Calculated properties

[r2SCAN+rVV10] gallium(III) sulfide (Ga₂S₃) [R-3], (11-20) face, film 9.3 angstroms in thickness (remark: doubtful: the cells may differ in a second way, such as a distortion that only some of them made, so their differences needn't come from the stated change): ionization energy = 6.56 eV
[HSE06] gallium antimonide (GaSb), film with its surfaces parallel to the (110) planes, about 9 Å thick, with phosphorus in place of the outermost antimony: ionization energy = 5.22 eV
[r2SCAN] Ga4AlP5 [I-4m2], (100) surface, 7.7 Å film: ionization energy = 5.69 eV
[r2SCAN+D3(BJ)] monoclinic indium monoselenide, isolated sheet, N = 3 layers: ionization energy = 5.66 eV
[vdW-DF-cx] Cd5S3Se2 [Cm], (010) surface, 6.4 Å film: ionization energy = 5.73 eV
[LDA] ordered SnS₁.₅Se₀.₅ [Pmc2₁], isolated sheet, 1-layer-thick film (remark: doubtful): ionization energy = 6.42 eV
[PBEsol] wurtzite aluminum arsenide(11-20) surface [P6₃mc], film 4.0 angstroms in thickness: ionization energy = 5.74 eV; vs observed: AlAs (F-43m): ionisation energy 6 eV
[HSE06@PBE] α-germanium selenide, isolated sheet, N = 4 layers: ionization energy = 4.82 eV; vs observed: GeSe (orthorhombic (GeS-type, Pnma)): ionisation energy 5.47 eV (photoemission)